First-principles data

PBE run on SnHfO₄ (space group P4/mmm) finished: density = 8.945 g/cm^3, average nearest-neighbor distance = 2.212 Å, lattice parameter a = 3.620 Å, c = 5.118 Å, average of the 8 shortest interatomic distances from the Sn site = 2.223 Å
PW91 run on PbGe (space group F-43m) finished: DOS near EF (about ±0.2 eV) = 0.198 states/eV per atom, mean Fermi velocity ⟨vF⟩ = 7.936 10⁵ m/s, energy relative to the I4̄m2 phase = -34.96 meV atom⁻¹
PET-OMat-S (machine-learned potential) run on Co3B (space group P-3m1) finished: formation energy = 0.04 eV atom⁻¹
SevenNet-0 (machine-learned potential) run on ZnCdMg₂O₄ (space group P3m1), P3m1 order with 30% unlike pairs finished: energy difference ΔE with respect to the P3m1 arrangement having 20% dissimilar-atom pairs = 2.943 meV atom⁻¹
PET-MAD-S 1.6 (machine-learned potential) run on LiCuIBr (space group R3m) finished: B0 = 29 GPa
LDA run on SnBaS₂ (space group R3̄m) finished: me* = 0.26 mₑ
MACE-MPA-0 (machine-learned potential) run on HfSiO₄ (space group P4̄2₁m) finished: cell volume per atom = 10.1 A^3/atom [measured: HfSiO4 (I41/amd): volume 10.73 Å³/atom (diffraction)]
PBEsol run on AlAuRb₂F₆ (space group Fm3̄m) finished: density = 5.383 g/cm^3, average nearest-neighbor distance = 2.132 Å, lattice parameter a = 8.563 Å, average of the 6 shortest interatomic distances from the Au site = 2.455 Å